* trigonal Hg2S3Sn (space group P-3m1): GGA-PBEsol (remark: without LO-TO splitting) highest-frequency Γ mode without LO–TO splitting 207 cm-1
* marcasite-type ruthenium diantimonide, +1.5% (100) biaxial strain, out-of-plane dimension fixed: GGA-PBEsol (remark: without LO-TO splitting) highest-frequency Γ mode without LO–TO splitting 235 cm-1
* B2 ruthenium monosilicide, -2% (001) biaxial strain: PET-OMat-S (machine-learned potential) (remark: without LO-TO splitting) highest-frequency Γ mode without LO–TO splitting 260 cm-1
* hexagonal ClNNa2 (space group P-6m2): PET-MAD-S 1.6 (machine-learned potential) (remark: without LO-TO splitting) highest-frequency Γ mode without LO–TO splitting 1432 cm-1
* B2Te5 (space group I4/m): MACE-MPA-0 (machine-learned potential) (remark: without LO-TO splitting) highest-frequency Γ mode without LO–TO splitting 539 cm-1
* tetragonal KMgN2Sc (space group P-4m2), +0.8% uniaxial strain parallel to [001]: PBE+rVV10L (remark: without LO-TO splitting) highest-frequency Γ mode without LO–TO splitting 493 cm-1
* orthorhombic CoNi4PdPt2 (space group Pmmm): EAM (force field) (remark: without LO-TO splitting) highest-frequency Γ mode without LO–TO splitting 273 cm-1
* orthorhombic CuPt3 (space group Pmmm), at a pressure of 10 GPa: PET-MAD-S 1.6 (machine-learned potential) (remark: without LO-TO splitting) highest-frequency Γ mode without LO–TO splitting 224 cm-1
* Si2GeN4 (space group P21/m), -2% uniaxial strain along [010]: GFN1-xTB (tight binding) (remark: without LO-TO splitting) highest-frequency Γ mode without LO–TO splitting 865 cm-1
* rhombohedral Co2NiRu2 (space group R3m): SevenNet-l3i5 (machine-learned potential) (remark: without LO-TO splitting) highest-frequency Γ mode without LO–TO splitting 293 cm-1
* Ga4TeSe3 (space group P3m1), +1.2% uniaxial strain along [11-20]: SevenNet-l3i5+D3(BJ) (machine-learned potential) (remark: without LO-TO splitting) highest-frequency Γ mode without LO–TO splitting 272 cm-1
* fluorite-type platinum dialuminide, -1% (001) biaxial strain: MEAM (force field) (remark: without LO-TO splitting) highest-frequency Γ mode without LO–TO splitting 384 cm-1
* In2GaAlO6 (space group P-6m2), +2% biaxial strain in the (0001) plane, other dimensions held: r²SCAN (remark: without LO-TO splitting) highest-frequency Γ mode without LO–TO splitting 715 cm-1
* orthorhombic GeSeSnTe (space group Pmc2_1): LDA (remark: without LO-TO splitting) highest-frequency Γ mode without LO–TO splitting 211 cm-1
* orthorhombic Pb3Si2Sn3 (space group Pmm2): PET-OMat-S (machine-learned potential) (remark: without LO-TO splitting) highest-frequency Γ mode without LO–TO splitting 298 cm-1
* ZrS2, sheet, +1.5% biaxial strain in its plane: SevenNet-l3i5 (machine-learned potential) (remark: without LO-TO splitting) highest-frequency Γ mode without LO–TO splitting 343 cm-1
* GeZrO4 (space group Cmmm): r²SCAN (remark: without LO-TO splitting) highest-frequency Γ mode without LO–TO splitting 806 cm-1 [lab value: GeZrO4 (I41/a): highest zone-centre phonon = 802 cm⁻¹ (powder, Raman spectroscopy)]
* tungsten(IV) sulfide, two-dimensional (2D) nanosheet: Stillinger-Weber (force field) (remark: without LO-TO splitting) highest-frequency Γ mode without LO–TO splitting 486 cm-1
* cubic Br6Cs3P (space group Fm-3m): SevenNet-0 (machine-learned potential) (remark: without LO-TO splitting) highest-frequency Γ mode without LO–TO splitting 230 cm-1
* cubic gallium monophosphide (space group F-43m), keeping the GaAs lattice: PBE+D3(BJ) (remark: without LO-TO splitting) highest-frequency Γ mode without LO–TO splitting 306 cm-1 [lab value: unstrained GaP (F-43m): highest zone-centre phonon = 364.2 cm⁻¹ (far-infrared ellipsometry)]
* tetragonal Ge2HfO8Zr (space group P422): PET-OMat-S (machine-learned potential) (remark: without LO-TO splitting) highest-frequency Γ mode without LO–TO splitting 762 cm-1
* cubic Co2Ti (space group Fd-3m), keeping the ZrCo2 lattice: PET-OMat-S (machine-learned potential) (remark: without LO-TO splitting) highest-frequency Γ mode without LO–TO splitting 293 cm-1
* rhombohedral ordered Mg0.5Cd0.5S (space group R-3m): GGA-PBE (remark: without LO-TO splitting) highest-frequency Γ mode without LO–TO splitting 273 cm-1
* tetragonal Cl6NaPb2Rb (space group P4/mmm): MACE-MPA-0 (machine-learned potential) (remark: without LO-TO splitting) highest-frequency Γ mode without LO–TO splitting 264 cm-1